DFT results

tetragonal CaPbSe<sub>2</sub> (P4/mmm, #123) was studied in r²SCAN (remark: without LO-TO splitting), where its ω<sub>max</sub>(Γ) equals 159 cm-1.
orthorhombic lead bromide was studied in PET-OMAD-S (machine-learned potential), where its G<sub>Hill</sub> equals 6.06 GPa, its Young's modulus (Voigt–Reuss–Hill average) equals 16.50 GPa, its polycrystalline Poisson's ratio ν (Hill average) equals 0.362, its isotropic aggregate V<sub>P</sub> equals 2.033 km s⁻¹, its polycrystalline transverse sound velocity equals 0.946 km s⁻¹ and its Debye temperature derived from elastic moduli equals 102.0 K.
Within HSE06, orthorhombic ordered Ge<sub>0.25</sub>Sn<sub>0.75</sub> (Cmme, #67) is found to have a near-Fermi-level density of states (DOS, window half-width ≈ 0.4 eV) of 0.077 states/eV per atom.
Mg3N2 (R-3c) (at 8 GPa) was studied in HSE06, where its calculated minimum direct energy gap equals 2.705 eV. When Mg3N2 (anti-bixbyite, Ia-3) at ambient pressure is measured, the band gap is 2.8 eV.
Within r²SCAN, tetragonal GePbS<sub>4</sub> (I-4, #82) is found to have an enthalpy of formation of -0.24 eV/atom.
Within SCAN+rVV10, tetragonal AlCLaTi<sub>2</sub> (P4/mmm, #123) is found to have a mean atomic volume of 18.8 Å^3/atom.
tetragonal CoZr<sub>5</sub> (P4/mmm, #123) was studied in r2SCAN+rVV10, where its mean atomic volume equals 20.5 Å^3/atom.
Within MACE-MPA-0 (machine-learned potential), trigonal BaBiHMg (P3m1, #156) (remark: without LO-TO splitting) is found to have an ω<sub>max</sub>(Γ) of 986 cm-1.
Within PBEsol, tetragonal AgInLa<sub>6</sub>Zn<sub>4</sub> (I4/mmm, #139) is found to have an enthalpy of formation of -0.30 eV/atom.
Within HSE06, monoclinic AsAu<sub>2</sub>Cs<sub>3</sub>NaP (Pm, #6) is found to have a calculated minimum direct energy gap of 0.875 eV.
Within r²SCAN, Li2GeMoN4 (I-4) (+2% biaxial strain in the (001) plane) is found to have a calculated minimum direct energy gap of 1.975 eV.
Within r²SCAN, AlVO4 (P2/c) (remark: without LO-TO splitting) is found to have an ω<sub>max</sub>(Γ) of 857 cm-1.
tetragonal ordered MgSe<sub>0.2</sub>Te<sub>0.8</sub> (I-4m2, #119) (-2% isotropic strain within the (001) plane) was studied in PBEsol, where its mean atomic volume equals 31.4 Å^3/atom.
trigonal AsInLi (P-3m1, #164) (using the LiInP cell parameters) was studied in B1WC, where its calculated energy band gap equals 0.81 eV.
tetragonal AlAs<sub>2</sub>In<sub>2</sub>Sb (I-4m2, #119) (P = 4.5 GPa) was studied in r²SCAN, where its a-axis lattice constant equals 4.231 angstrom, its c-axis lattice parameter equals 17.84 angstrom, its density equals 5.493 g/cm³, its mean nearest-neighbour (NN) spacing equals 2.546 angstrom, its minimum first-shell distance around As equals 2.452 angstrom and its longest As bond length in the first coordination shell equals 2.599 angstrom.
Within PBEsol+DMFT, CrB-type VB (Cmcm) is found to have a maximum dynamically screened moment of a d shell in the paramagnetic state of 0.050 Bohr magnetons, a largest instantaneous d-electron local moment of 1.760 Bohr magnetons and a ratio of the quasiparticle effective mass to the band mass of 1.173.
tetragonal As<sub>3</sub>Ca<sub>4</sub>Cs (P4/mmm, #123) was studied in GW (G₀W₀@r2SCAN), where its calculated energy band gap equals 1.64 eV.
Within r²SCAN, AuBr (I41/amd) is found to have a mean atomic volume of 29.4 Å^3/atom. As measured, it has a volume of 27.85 Å³/atom (diffraction).
Within optB88-vdW, InSb3STe2Se3 (Cm) (remark: doubtful: it includes the strain energy of another functional's geometry) is found to have an enthalpy of mixing ΔH<sub>mix</sub> from the Cm end members InSb<sub>3</sub>STe<sub>5</sub> and InSb<sub>3</sub>SSe<sub>5</sub> of -3.749 meV/atom.
Within TM, hexagonal GePtZr (P6<sub>3</sub>mc, #186) is found to have an enthalpy of formation of -1.00 eV/atom.
Within PBEsol, orthorhombic Mg<sub>2</sub>OS (Cmmm, #65) (applied [010]–[100] shear of +5.4%) is found to have an ε(0) of 7.0.
orthorhombic Nb<sub>3</sub>Ta<sub>2</sub>W (Cmmm, #65) was studied in WC (remark: doubtful: it includes the strain energy of another functional's geometry), where its enthalpy of formation equals -0.02 eV/atom.
tetragonal CaGeN (P4/nmm, #129) (+3% strain along [001], no Poisson relaxation) was studied in SCAN, where its near-Fermi-level density of states (DOS, window half-width ≈ 0.2 eV) equals 0.167 states/eV per atom.
Within SevenNet-0 (machine-learned potential), Ba2V2Se2OF2 (I4/mmm) (+0.75% uniaxial strain along [100]) (remark: not the ground state) is found to have a mean atomic volume of 20.6 Å^3/atom.